Calculated properties

Cd3STe2(100) surface (I-4m2), 4.5 Å slab by GGA-PBE => electron affinity (EA) 3.74 eV
Al5P2As2Sb(010) surface (Imm2), 4.0 Å slab by LAK => electron affinity (EA) 3.37 eV
Al2NP(11-20) surface (R3m), 8.6 Å slab by PW91 => electron affinity (EA) 4.14 eV
boron phosphide (BP), (110)-oriented film, roughly 11 Å in thickness, outermost P sites occupied by As by r2SCAN+rVV10 => electron affinity (EA) 4.91 eV
Al3P2As(100) surface (Imm2), 3.9 Å slab by PBE+D3(BJ) => electron affinity (EA) 3.91 eV
barium sulphide (BaS) (P63/mmc), (11-20) slab, 6.6 Å slab by r2SCAN meta-GGA => electron affinity (EA) 2.06 eV [measured: BaS (cubic, Fm-3m): electron affinity 0.84 eV (800 K)]
HZO (HfZrO4) (Pmmn), (010) slab, 7.1 Å slab by GGA-PBE => electron affinity (EA) 2.26 eV
zinc(II) oxide (ZnO), (10-10) slab, 5.6 Å slab by PW91 => electron affinity (EA) 4.61 eV [measured: electron affinity 4.6 eV (single crystal, (10-10) face, sputtered and annealed, extrapolated to time zero after annealing, ARUPS)]
MgZn3S2Se2(11-20) surface (P3m1), 4.0 Å slab by r2SCAN+D3(BJ)-ATM => electron affinity (EA) 3.07 eV
indium monotelluride (InTe) (R3m), two-dimensional structure, 2-layer by PBE+D3(BJ) => electron affinity (EA) 4.03 eV
antifluorite magnesium stannide(111) surface, 15.7 Å slab by GGA-PBE => electron affinity (EA) 3.16 eV
InGaAlN3(001) surface (P21), 9.8 Å slab by PBEsol+D3 => electron affinity (EA) 4.51 eV
lutetium pyrosilicate (Lu2Si2O7) (C2/m), (110) slab, 5.3 Å slab by GGA-PBEsol => electron affinity (EA) 2.86 eV
low cristobalite (silicon dioxide), (100) slab, 7.5 Å slab by PBE+D3(BJ) => electron affinity (EA) 2.31 eV [measured: SiO2 (phase not stated): electron affinity 0.9 eV]
LiPS3(110) surface (C2/m), 5.6 Å slab by vdW-DF2 => electron affinity (EA) 4.32 eV
magnesium metagermanate ilmenite(10-11) surface, 8.2 Å slab by r2SCAN meta-GGA => electron affinity (EA) 3.26 eV
GeSiO4(100) surface (Cmmm), 15.3 Å slab by HSEsol => electron affinity (EA) 5.01 eV
InGa3As4 (Cm), (010) surface, 8.2 Å film by GGA-PBEsol => electron affinity (EA) 3.83 eV
LiVF4(110) surface (I41/a), 6.9 Å slab by GGA-PBEsol => electron affinity (EA) 3.96 eV
Cd3SSe2(100) surface (Imm2), 8.6 Å slab by GGA-PBE => electron affinity (EA) 4.37 eV
Ba3Zn2As4(010) surface (C2/m), 9.0 Å slab by HSE06 hybrid DFT => electron affinity (EA) 2.69 eV
2H-tungsten telluride, two-dimensional structure, 1L nanosheet by GGA-PBE => electron affinity (EA) 3.67 eV
Li4C2PN3(110) surface (Amm2), 8.0 Å slab by r2SCAN meta-GGA => electron affinity (EA) 1.73 eV
Mg2ZnO3(001) surface (Immm), 13.6 Å slab by GGA-PBE => electron affinity (EA) 2.94 eV
B2 cesium iodide(110) surface, 19.1 Å slab by rSCAN => electron affinity (EA) 1.07 eV [measured: CsI (Pm-3m): electron affinity 0.1 eV]
Hf2ZrSe6 (C2/m), two-dimensional structure, 1L nanosheet by rev-vdW-DF2 => electron affinity (EA) 5.26 eV
As4S3Se3 (Cm), two-dimensional structure, 3-layer by DFT-LDA (remark: doubtful) => electron affinity (EA) 4.53 eV
orthorhombic GeS (Pnma), sheet, 3 layers by revPBE => electron affinity (EA) 3.35 eV [measured: GeS (Pnma): electron affinity 4.11 eV (photoemission ionisation energy minus band gap)]
In2AlAs2Sb(100) surface (Imm2), 6.4 Å slab by WC => electron affinity (EA) 4.52 eV
Bi2Sb2S3Te3, two-dimensional structure by r2SCAN meta-GGA => electron affinity (EA) 4.72 eV
Ca2SbBr(11-20) surface (P-6m2), 5.3 Å slab by PBE+D3(BJ) => electron affinity (EA) 2.75 eV
WMo2S6 (Cm), two-dimensional structure, 2-layer by r2SCAN meta-GGA (remark: doubtful) => electron affinity (EA) 4.34 eV